formula, space group, case, method, theoretical E_gap [eV], observed
CdSnSiO5, "C2/c, no. 15", at a pressure of 16 GPa, HSE06, 4.81, -
BaSnTeO6, P-6c2, -, HSE06, 4.45, -
CoNiZnSn, "I-4m2, no. 119", constrained to the CoNiZnGe lattice, HSE06, 0.00, -
Mg3ZnSe4, "I-42m, no. 121", -, HISS, 3.77, -
TaW4Mo, "Cmm2, no. 35", -, HSE06, 0.00, -
CaCo2SiSb, "I4mm, no. 107", "under biaxial strain of +2.4% in the (001) plane, other dimensions fixed", PBEsol+DMFT, 0.00, -
FeSi-type OsSi, P213, -, LMBJ, 0.57, band gap = 0.34 eV (direct)
Ba3TiSe5, "I4/mcm, no. 140", constrained to the Ba3SiSe5 lattice, PBEsol, 0.93, -
Zn2SnSiO6, "R3, no. 146", (11-20) plane strained biaxially by +3.6%, N12-SX, 3.62, -
Ni2Cu3Al2, "C2/m, no. 12", -, r2SCAN+rVV10, 0.00, -
KRbLaYS4, "P2/m, no. 10", -, PBEsol, 2.30, -
MgScInSi, "Pmmm, no. 47", constrained to the MgScInAl lattice, HSE06, 0.00, -
PbSnSe2, "Cm, no. 8", -, LDA, 0.46, -
CSi3, "R-3m, no. 166", -, vdW-DF-C09, 0.00, -
Sc2O, "I4_1/amd, no. 141", -, HSE12s, 0.00, -
LiTiRhPb, F-43m, at 10 GPa, DD-r2SCANH, 1.51, -
GeSn9, "R3m, no. 160", -, mBEEF, 0.00, -
Ga2Al3N5, I4/mmm, at 4 GPa, PBE0, 4.24, "Ga2Al3N5 (alloy, P63mc): band gap = 5.0 eV (film, 10 K, band-edge photoluminescence peak)"
LiMg2GaS4, "I-42m, no. 121", -, HSE06, 4.37, -
CsRb3Sr2Ca2As4, "Fmm2, no. 42", -, GW (G0W0@r2SCAN), 2.05, -
Al4PAs2Sb, "R3m, no. 160", under uniaxial strain of +3% in the [0001] direction, PBE0, 1.60, -
RbYS2, "P6_3/mmc, no. 194", (10-10) plane strained biaxially by +1.5%, HSE06, 3.31, "RbYS2 (R-3m): optical gap = 4.04 eV (at room temperature, from photoluminescence excitation spectra, on an Eu-doped single crystal)"
MgZnHfTiN4, "P2/m, no. 10", (001) plane strained biaxially by -1.2%, TPSS, 0.76, -
Nb2S5, P21/m, -, HSE06+D3(BJ), 1.17, -